Calculated properties

When BaGd2PtO5 (P4/mbm) is measured, the volume is 14.40 Å³/atom (diffraction). We ran r2SCAN meta-GGA on tetragonal BaGd$_{2}$PtO$_{5}$ (P4/mbm) and found that its volume per atom is 14.4 Å3/atom.